Simulation summary

PdCl4 (palladium tetrachloride) (I41md, No. 109) was studied in r²SCAN, where its density equals 3.604 g cm⁻³, its average nearest-neighbor distance equals 2.300 Å, its lattice parameter along the a axis equals 7.830 Å, its length of lattice vector c equals 7.462 Å and its ⟨dNN⟩ for Cl equals 2.312 Å.
MoP (P-6m2) (+0.5% biaxial strain in the (0001) plane) was studied in GGA-PBEsol, where its mean atomic volume equals 14.2 Å³/atom. Measurements on unstrained MoP (P-6m2) find a volume of 14.35 Å³/atom (diffraction).
V6N (P-31m) (on the lattice of Mn6N) was studied in HSE, where its calculated band-gap energy equals 0.00 eV.
Within GGA-PBEsol, Ag2CdGeSe3Te (Cm, No. 8) is found to have an E_form of -0.21 eV per atom.
Y3C (R-3c, No. 167) was studied in GGA-PBEsol (remark: doubtful), where its phonon-induced electrical resistivity parallel to the basal plane at room temperature equals 146.9 μΩ cm, its c-axis ρe-ph at room temperature equals 164.5 μΩ cm, its dimensionless electron–phonon coupling λel-ph equals 0.698 and its electron mean free path λ (300 K) equals 1.336 nm.
KTaO3 (Pm-3m) (+1% uniaxial strain along [111]) was studied in r²SCAN, where its mean atomic volume equals 12.8 Å³/atom. When unstrained KTaO3 (Pm-3m) is measured, the volume is 12.69 Å³/atom (298 K, diffraction).
Within r²SCAN, Rb3GaH6 (Fm-3m, No. 225) is found to have an effective mass of electrons of 0.35 mₑ.
Y2PtAl (Amm2, No. 38) was studied in PET-MAD-S 1.6 (machine-learned potential), where its min. optical phonon freq. at Γ (imag. as negative) equals 88.18 1/cm.
CdAlInGeSbAs3 (P1) was studied in r²SCAN, where its directionally averaged hole effective mass (harmonic mean) equals 0.092 mₑ, its highest Γ-point phonon frequency of the simulation cell equals 339.1 1/cm and its formation energy referenced to the Cm phases of CdIn2GeSbAs3 and CdAl2GeSbAs3 equals -1.658 meV per atom.
ScZrTe (P4/nmm, No. 129) was studied in r²SCAN, where its density of electronic states g(E) within roughly 0.2 eV on either side of the Fermi level equals 0.621 states/eV per atom, its direction-averaged Drude plasma frequency equals 3.790 eV, its unscreened plasma energy in the basal plane equals 4.276 eV, its c-axis unscreened plasma energy equals 2.555 eV, its ρ0λ averaged over transport directions equals 16.43 10⁻¹⁶ Ω m² and its bulk resistivity × MFP, basal plane equals 13.86 10⁻¹⁶ Ω m².
Within HSE, Cd3SnSe4 (I-42m, No. 121) (under uniaxial strain of -1% in the [100] direction) is found to have a calculated Eg^dir of 2.144 eV, an E_strain of 0.179 meV per atom and a uniaxial stress (+ tensile, − compressive) of -0.180 GPa.
Cs2Li4AsSb (Pmm2) was studied in GGA-PBEsol, where its GH equals 10.68 GPa, its VRH-averaged elastic modulus E equals 26.76 GPa, its Poisson's ratio (Voigt–Reuss–Hill average) equals 0.253, its polycrystalline P-wave velocity equals 3.015 km/s and its isotropic aggregate VS equals 1.733 km/s.
Cd4SSe2Te (I-4, No. 82) was studied in PET-OMat-S (machine-learned potential), where its mean atomic volume equals 30.4 Å³/atom.
TiPt2Se6 (P-3m1) (at 4 GPa) was studied in HISS, where its calculated band-gap energy equals 0.00 eV.
Within HSE, HgAuBi2As2 (Pm, No. 6) is found to have an E_form of 0.09 eV per atom.
Within DFT-LDA, YGaAl3N5 (Imm2, No. 44) (+1% (100) biaxial strain) is found to have an E_strain of 2.702 meV per atom and a mean in-plane stress (negative in compression) of 3.809 GPa.
Within PET-OMat-S (machine-learned potential), Hg5S3SeTe (R3m) is found to have an E_form of -0.12 eV per atom.
Within GGA-PBEsol, Cd2HgZnS4 (P3m1, No. 156) (remark: doubtful) is found to have a mean electronic dielectric constant ε∞ of 7.407, a mean κ_lat (T = 300 K) of 2.708 W/m·K, a κL (⊥ c, 300 K) of 3.222 W/m·K, a κL along the c axis at room temperature of 1.679 W/m·K, an average lattice thermal conductivity of the isotopically pure crystal at room temperature of 2.763 W/m·K and a n∞ (orientational average) of 2.722.
Within r²SCAN, CdHgZn3Te5 (Imm2, No. 44) (remark: without LO-TO splitting) is found to have a highest phonon wavenumber at q = 0 (without LO–TO splitting) of 188 1/cm.
monoclinic gallium(III) oxide (+1% (001) biaxial strain) was studied in DFT-LDA, where its mean atomic volume equals 10.5 Å³/atom. In experiments on unstrained Ga2O3 (C2/m), the volume is 10.44 Å³/atom (273 K, diffraction).
Mg2ZnN2 (I4/mmm, No. 139) (under uniaxial strain of -1% in the [100] direction) was studied in PBE0-1/3, where its calculated band-gap energy equals 2.51 eV.
Within HSEsol, CoRu3Sn8 (P422, No. 89) is found to have a mean atomic volume of 18.5 Å³/atom.
CsLi5Bi2 (P3m1, No. 156) was studied in PET-MAD-S 1.6 (machine-learned potential), where its B0 equals 16 GPa.
orthorhombic zinc silicon nitride (Pna21, No. 33) (+0.5% (001) biaxial strain) was studied in HSE, where its calculated Eg^dir equals 5.168 eV.